cassiterite (tin dioxide), -1% uniaxial strain parallel to [001]; HSE; mean atomic volume 12 Å^3/atom [lab value: unstrained SnO2 (P42/mnm): volume 11.92 Å³/atom (diffraction)]
Al5BN6 (space group P31m), +2% uniaxial strain parallel to [0001]; GGA-PBEsol; lowest zone-centre optic mode frequency (negative when imaginary) 247.5 cm-1; average lattice thermal conductivity at 300 K 113.6 W/m·K; in-plane (⊥ c) lattice thermal conductivity at 300 K 112.0 W/m·K; c-axis lattice thermal conductivity at 300 K 116.8 W/m·K; orientation-averaged phonon thermal conductivity at 300 K for isotopically pure material 114.2 W/m·K
CaMg (space group Pm-3m), with the lattice vectors of CaZn; HSE (remark: without LO-TO splitting); top zone-centre optical mode 264 cm-1
LaPtBiO6 (space group P312); LDA; mean atomic volume 14 Å^3/atom
1T-tantalum diselenide, +1% uniaxial strain parallel to [1-100]; HSE06+D3(BJ); lowest zone-centre optic mode frequency (negative when imaginary) 163.4 cm-1
CrMo2Os6Si3 (space group Immm), with the lattice vectors of CrMo2Fe6Si3; r²SCAN (remark: doubtful: it relaxed to a cell whose proportions differ from the given one's by over 8%); density of states within about 0.4 eV of the Fermi energy 0.553 states/eV per atom; DOS spin polarization near EF 5.83 %; largest on-site spin moment 2.001 Bohr magnetons
KTlSi (space group P-6m2); GGA-PBEsol; C33 31.70 GPa; C44 8.06 GPa; Poisson's ratio (Voigt–Reuss–Hill average) 0.241; longitudinal wave velocity of the polycrystalline aggregate 3.148 km s⁻¹; vt (polycrystal) 1.839 km s⁻¹; Debye temperature derived from elastic moduli 192.2 K
CdSnZn2Te4 (space group I-4); r2SCAN+D3(BJ)-ATM; ε(0) 15
MoRh3Zn2 (space group P4/mmm); PET-OMat-S (machine-learned potential); ΔHf -0.3 eV atom⁻¹
B2NP (space group I-42d); GGA-PBEsol; directional harmonic mean hole mass ⟨1/mh*⟩⁻¹ 0.791 mₑ; Hill-averaged shear modulus GH 224.9 GPa; E_Hill 515.5 GPa; C11 494.0 GPa; C12 116.5 GPa
KS8 (space group I-4m2); HSE; density of states within about 0.4 eV of the Fermi energy 0.360 states/eV per atom
Ta5Zr (space group P2/m); r²SCAN; density of states within about 0.4 eV of the Fermi energy 1.347 states/eV per atom; highest zone-center phonon frequency of the computed cell 176.8 cm-1
chalcopyrite cadmium germanium arsenide (space group I-42d), shear strain of +3.6% between the [001] and [110] directions; LDA; lowest zone-centre optic mode frequency (negative when imaginary) 43.95 cm-1
TaAu (space group Cmme), at p = 10 GPa; GGA-PBEsol; mean atomic volume 16 Å^3/atom
AgCu7 (space group P4/mmm); GFN1-xTB (tight binding) (remark: without LO-TO splitting); top zone-centre optical mode 155 cm-1
SnSi3 (space group P-4m2), at p = 0.5 GPa; LDA (remark: doubtful: the gap is so narrow that the bands may be crossed or inverted); calculated Eg 0.1 eV
Zr2TiSe3Te3 (space group P3m1); rVV10; density of states within about 0.2 eV of the Fermi energy 0.328 states/eV per atom; Hill-averaged shear modulus GH 20.10 GPa; E_Hill 49.88 GPa; C11 83.90 GPa; C12 19.76 GPa; C13 13.91 GPa
Fe2Co4NiPtB4 (space group Amm2); HSE; total magnetic moment per atom 1.0 μ_B/atom
ScPdCuZn (space group F-43m); GGA-PBEsol; lowest zone-centre optic mode frequency (negative when imaginary) 108.3 cm-1
BaAl2Po4 (space group I422); PET-MAD-S 1.6 (machine-learned potential); mean atomic volume 39 Å^3/atom
Hf4AuGeC2 (space group P-6m2); PET-OMAD-S (machine-learned potential); Hill-averaged shear modulus GH 75.71 GPa; E_Hill 195.4 GPa; C11 254.5 GPa; C12 94.50 GPa; C13 107.5 GPa; C33 271.4 GPa
Sc2Cd (space group P63/mmc); r2SCAN-L; mean atomic volume 23 Å^3/atom
AuPS2 (space group Pm), +1% (100) biaxial strain; rVV10; calculated Eg 0.4 eV
Ge2N2O (space group Cmc21), +1% uniaxial strain parallel to [010]; HSE06+BSE; n at 589 nm including e–h interaction 2.080 [lab value: Ge2N2O (phase not stated): refractive index 1.8 (film, GeO2 layer nitrided by long ammonia anneal)]